First-principles data

## FeCoB2 (space group Amm2)
revPBE results
net magnetic moment μ: 0.21 Bohr magnetons per atom

## Heusler Ni₂MnIn
r²SCAN results
net magnetic moment μ: 1.22 Bohr magnetons per atom
observed: saturation moment per atom 1.1 μB

## Ni₂GeAs (space group Pmmn)
GGA-PBE results
net magnetic moment μ: 0.00 Bohr magnetons per atom

## rutile FeF₂ (space group P4₂/mnm), applied [110]–[001] shear of +1.12%
r2SCAN+rVV10 results
net magnetic moment μ: 0.00 Bohr magnetons per atom
observed: FeF2 (amorphous): saturation moment per atom 1.3 μB (film, approximate; saturated at high field, below 21 K, magnetization)

## Pb₂MnHgO₄ (space group P4/mmm)
LAK results
net magnetic moment μ: 0.00 Bohr magnetons per atom

## BiVN₂F₂ (space group Cmmm)
revTPSS results
net magnetic moment μ: 0.19 Bohr magnetons per atom

## VFeGe (space group P6̄2m)
r²SCAN results
net magnetic moment μ: 0.55 Bohr magnetons per atom

## L12 PtNi₃ (space group Pm3̄m), at 6 gigapascals
GGA-PBEsol results
net magnetic moment μ: 0.61 Bohr magnetons per atom
observed: PtNi3 (Cu3Au type (L1_2), ordered, Pm-3m) at ambient pressure: saturation moment per atom 0.38 μB (annealed, ordered; extrapolated to 0 K)

## RuFe₄ (space group Fmmm), applied [001]–[100] shear of +5.4%
GGA-PBEsol results
net magnetic moment μ: 1.96 Bohr magnetons per atom

## KLuCo₂F₈ (space group I422)
PBE+U results
net magnetic moment μ: 0.50 Bohr magnetons per atom

## KNiF₃ (space group P4/mmm), at 1.5 gigapascals
HSE06 results
net magnetic moment μ: 0.00 Bohr magnetons per atom

## BiMnO₃ (space group P4mm), at 6 gigapascals
LDA results
net magnetic moment μ: 0.74 Bohr magnetons per atom
observed: BiMnO3 (phase not stated) at ambient pressure: saturation moment per atom 0.72 μB (polycrystal, bulk)

## fcc Co
GGA-PBEsol results
net magnetic moment μ: 1.58 Bohr magnetons per atom
observed: saturation moment per atom 1.7 μB (fcc, approximate value)

## Bi2RuFeO6 (space group R3)
r²SCAN results
net magnetic moment μ: 0.60 Bohr magnetons per atom

## Fe₂NiSi (space group F4̄3m), at 15 gigapascals
GGA-PBE results
net magnetic moment μ: 1.11 Bohr magnetons per atom
observed: Fe2NiSi (inverse Heusler, Hg2CuTi type, F-43m) at ambient pressure: saturation moment per atom 1.025 μB (SQUID magnetometry)

## FeGa₂Te₄ (space group P4̄2m), (001)-plane biaxial strain: +3%
HSEsol results
remark: not the ground state
net magnetic moment μ: 0.57 Bohr magnetons per atom

## Fe₂SbBr (space group R3̄m)
WC results
net magnetic moment μ: 1.23 Bohr magnetons per atom

## KNaNiF4 (space group Fmm2), at 2.5 GPa
r²SCAN results
net magnetic moment μ: 0.00 Bohr magnetons per atom

## K₂FeNb₅O₁₅ (space group Cmmm)
PBE+U results
net magnetic moment μ: 0.22 Bohr magnetons per atom

## Mn2ZnAl (space group P4/mmm), -1.6% uniaxial strain along [001]
GGA-PBEsol results
net magnetic moment μ: 1.24 Bohr magnetons per atom

## PtNi2 (space group Immm)
optB86b-vdW results
net magnetic moment μ: 0.55 Bohr magnetons per atom

## ThCr2Si2-type BaCo₂As₂ (space group I4/mmm), ferromagnetic (110) planes stacked antiferromagnetically
GGA-PBE results
net magnetic moment μ: 0.00 Bohr magnetons per atom

## MnS (space group Cmc2₁), uniaxially strained by -2.25% along [100]
revPBE results
net magnetic moment μ: 0.00 Bohr magnetons per atom

## Sc₂Ni₃Ge₅ (space group Ibam)
GGA-PBE results
net magnetic moment μ: 0.00 Bohr magnetons per atom